Bi3PS3 (No. 11), (010) facet, 4.1 Å thick film by PBEsol -> mean distance to the nearest neighbour 2.592 Å, distance between the film's outermost nuclei 2.306 Å, shortest distance between two atoms 2.555 Å
1T-zirconium(IV) sulfide (No. 164) by rVV10 -> volume 23.1 Å³/atom
Sr2CaBN3 (No. 123), (110) facet, 5.2 Å thick film by r2SCAN+SOC (remark: doubtful: it includes the strain energy of another functional's geometry) -> surface energy 0.58 J/m2
Hf2CSb (R-3m), (11-20) surface, 6.8 Å film by PBEsol -> density of states within about 0.2 eV of the Fermi level 0.483 states/eV per atom
Pb5STe4 (No. 166), (11-20) facet, 9.0 Å thick film by HSEsol -> ionization energy 5.10 eV
Ag2GeS3 (No. 36) by PET-OMAD-S (machine-learned potential) -> volume 21.6 Å³/atom; vs experiment: volume 22.06 Å³/atom (diffraction)
Y4Bi3 (No. 220) by LAK -> density of states within about 0.4 eV of the Fermi level 0.910 states/eV per atom
WMoAl2 (P4mm), (110) surface, 4.6 Å film by HSE06 -> work function 4.49 eV
VMo2 (C2/m), (001) surface, 4.4 Å film by PET-MAD-S 1.6 (machine-learned potential) -> surface energy 2.94 J/m2
FeRhNi6 (No. 187), neutral nickel monovacancy (site 2 of 2), 24-atom supercell by PBEsol -> density of states within about 0.4 eV of the Fermi level 1.184 states/eV per atom, spin polarisation near the Fermi level -50.58 %, net spin moment of the cell 22.25 μB, largest spin moment on one atom 2.977 μB
zircon-type LuVO4 (I41/amd), Nb substituting for Lu, 1 in 6 by HSE06 -> computed widest gap near the Fermi level 3.677 eV, computed gap between filled and empty levels 0.646 eV; vs experiment: undoped LuVO4 (I41/amd): band gap 3.8 eV (single crystal)
Ta3MoAsP3 (No. 38), neutral arsenic interstitial, 24-atom supercell, referenced to the pure elements by r2SCAN+SOC (remark: doubtful: it includes the strain energy of another functional's geometry) -> defect formation energy 7.00 eV
antiperovskite rubidium auride oxide, nitrogen dopant on an oxygen site, 1 out of 7 by HSE12 -> computed gap between filled and empty levels 0.719 eV, net spin moment of the cell 1 μB, largest spin moment on one atom 0.962 μB
La3Ga4Cl (No. 140), sulfur dopant on a chlorine site, 1 out of 4 by SevenNet-0 (machine-learned potential) -> substitution energy -0.46 eV
TiSi3O8 (P3), neutral Si interstitial, 36-atom cell, from the pure elements by MACE-MPA-0 (machine-learned potential) -> defect formation energy 2.81 eV
CaPdTeO6 (No. 149) by HSE06 -> computed band gap 3.60 eV